First-principles data

With DFT (r2SCAN), we obtain for In3AlNAs3 [Cm, No. 8] a cell volume per atom of 23.3 Å^3/atom. Calculations on tetragonal scheelite BiVO4 ([001] axis strained uniaxially by +1%) with r2SCAN+D3(BJ) yield a cell volume per atom of 12.6 Å^3/atom. In the lab, unstrained BiVO4 (Pbcn) shows a volume of 13.44 Å³/atom (diffraction). Calculations on Ti3Te [Pm-3m] with MACE-MPA-0 (machine-learned potential) yield a cell volume per atom of 17.4 Å^3/atom. With vdW-DF, we obtain for TlSb2O4Br [P4/mmm, No. 123] a cell volume per atom of 18.4 Å^3/atom.